Co7Ge2Si2 in #156 by AM05 → net spin moment 0.12 μB per atom
Fe2CoZn in #123, using the Fe2CoAl cell parameters by PBE → net spin moment 1.64 μB per atom
Mn3Ni3Sn2 in #38, (001) biaxial strain, ε = +2.4% by vdW-DF-C09 → net spin moment 0.96 μB per atom; vs expt.: unstrained Ni1.5Mn1.5Sn (alloy, Fm-3m): saturation moment per atom 1 μB (3 K, SQUID M(H) extrapolated from 7 T to zero field)
CoFe in #164, -1.5% equibiaxial strain in (10-10), other strain components zero by PBEsol (remark: doubtful) → net spin moment 0.00 μB per atom; vs expt.: unstrained CoFe (Pm-3m): saturation moment per atom 2.5 μB (0 K)
SrBaMn2O5 in Pmmm by revPBE → net spin moment 0.78 μB per atom
LiV4Cr3O12 in P1 by r2SCAN → net spin moment 0.75 μB per atom
GdNi in #63, -3.6% [001] uniaxial strain, lateral dimensions fixed by PBE → net spin moment 3.62 μB per atom; vs expt.: unstrained GdNi (orthorhombic CrB type, Cmcm): saturation moment per atom 3.6 μB (earlier magnetization measurement)
VHfTaSe6 in #156, +3% equibiaxial strain in (0001), other strain components zero by optB88-vdW → net spin moment 0.13 μB per atom
Fe2Pt3Pd3 in #99, (001) biaxial strain, ε = -1.5% by PBE → net spin moment 1.09 μB per atom
NiO in #166, (11-20) biaxial strain, ε = +3% by PBEsol → net spin moment 0.00 μB per atom
Ba4Co6MoO16 in #42 by PBE+U → net spin moment 0.00 μB per atom
Co in Im-3m by LDA → net spin moment 1.61 μB per atom; vs expt.: saturation moment per atom 1.41 μB (bcc)